{"formula": "CdHg3Zn4Se8 (cadmium mercury zinc selenide)", "sg": "P3m1", "case": "under biaxial strain of +0.8% in the (10-10) plane", "xc": "r2SCAN", "cell parameter along the c axis [Å]": 27.80, "mass per unit volume [g/cm^3]": 6.386, "mean NN distance [Å]": 2.531, "minimum distance from Hg to its nearest neighbors [Å]": 2.641, "longest center-to-vertex distance in the Hg coordination polyhedron [Å]": 2.656, "(10-10) out-of-plane strain [%]": -0.811}
{"formula": "Mn-Ni-Al compound Mn4NiAl5", "sg": "P4/mmm", "case": "under biaxial strain of -2% in the (100) plane", "xc": "r2SCAN", "cell parameter along the c axis [Å]": 17.11, "mass per unit volume [g/cm^3]": 5.412, "mean NN distance [Å]": 2.560, "minimum distance from Al to its nearest neighbors [Å]": 2.459, "longest center-to-vertex distance in the Al coordination polyhedron [Å]": 2.763, "(100) out-of-plane strain [%]": 0.968}
{"formula": "θ-TaN", "sg": "P-6m2", "case": "-3.6% biaxial strain in the (10-10) plane", "experimental value": "unstrained TaN (P-6m2): a = 2.934, c = 2.883 Å (powder XRD refinement); unstrained TaN (phase not stated): density 13.7 g/cm³", "xc": "r2SCAN", "cell parameter along the c axis [Å]": 2.781, "mass per unit volume [g/cm^3]": 15.86, "mean NN distance [Å]": 2.170, "minimum distance from Ta to its nearest neighbors [Å]": 2.170, "longest center-to-vertex distance in the Ta coordination polyhedron [Å]": 2.208, "(10-10) out-of-plane strain [%]": 1.995}
{"formula": "Li7TaO6 (lithium tantalum oxide)", "sg": "R3", "case": "under biaxial strain of -0.5% in the (10-10) plane", "xc": "HSE06", "cell parameter along the c axis [Å]": 14.50, "mass per unit volume [g/cm^3]": 4.248, "mean NN distance [Å]": 1.912, "minimum distance from O to its nearest neighbors [Å]": 1.848, "longest center-to-vertex distance in the O coordination polyhedron [Å]": 2.080, "(10-10) out-of-plane strain [%]": 0.400}